We ran DFT (r2SCAN) on Ba3As2P (P-62m) and found that its average volume per atom is 35.3 A^3/atom.
When Pd4InGa3Sn4 (P-43m) is calculated with hybrid DFT (HSE06), the average volume per atom is 20.5 A^3/atom.
We ran PET-MAD-S 1.6 (machine-learned potential) on Cu3TaSe2Te2 (Cmm2) and found that its average volume per atom is 24.7 A^3/atom.
When w-indium nitride is calculated with DFT (LDA), the average volume per atom is 15.1 A^3/atom. Experimentally, it has a volume of 15.39 Å³/atom (diffraction).
We ran MACE-MPA-0 (machine-learned potential) on MoAl5 (P-62m) and found that its average volume per atom is 15.3 A^3/atom. Measurements on MoAl5 (R-3c) find a volume of 15.47 Å³/atom (diffraction).
When PdPtIn2 (Fm-3m) is calculated with hybrid DFT (HSE06), the average volume per atom is 17.5 A^3/atom.
When MgYZn4 (Immm) is calculated with hybrid DFT (HSE06), the average volume per atom is 19.2 A^3/atom.
We ran DFT (PBEsol) on GaAlB2N4 (Pm) and found that its average volume per atom is 8.2 A^3/atom.
When Rh3Al5 (Cmm2) is calculated with DFT (PBEsol), the average volume per atom is 14.1 A^3/atom.
We ran optPBE-vdW on ordered SrS0.25Se0.75 (R-3m) and found that its average volume per atom is 30.5 A^3/atom.
We ran DFT (PBEsol) on Sr2Ca2Ru4SiGe3 (I4mm) ((001) in-plane biaxial strain of +2.4%) and found that its average volume per atom is 21.7 A^3/atom.
We ran DFT (PBEsol) on ordered Sn0.875Ge0.125 (Cm) (pressure: 2 GPa) and found that its average volume per atom is 31.9 A^3/atom.
We ran DFT (LDA) on RbAg2Cl3 (Immm) and found that its average volume per atom is 24.1 A^3/atom.
We ran DFT (LDA) on TaNi2In (Fm-3m) and found that its average volume per atom is 13.7 A^3/atom.
When ZrTiV4Mo6 (C2/m) is calculated with DFT (r2SCAN), the average volume per atom is 15.2 A^3/atom.
We ran vdW-DF3-opt2 on ZrAuIn (F-43m) ((111) in-plane biaxial strain of -0.75%) and found that its average volume per atom is 22.2 A^3/atom.